Computed values

We ran PET-OMat-S (machine-learned potential) on GaN (gallium mononitride) [P63/mmc, No. 194] and found that its volume per atom is 11.6 Å³/atom. Experimentally, GaN (P63mc) has a volume of 11.52 Å³/atom (diffraction).
We ran PBE+U on Ba6Y2Co4O15 [C2] and found that its calculated lowest unoccupied minus highest occupied band energy on the Brillouin-zone sampling grid (can exceed the band gap, 0 if smaller than 0.1 eV) is 1.57 eV.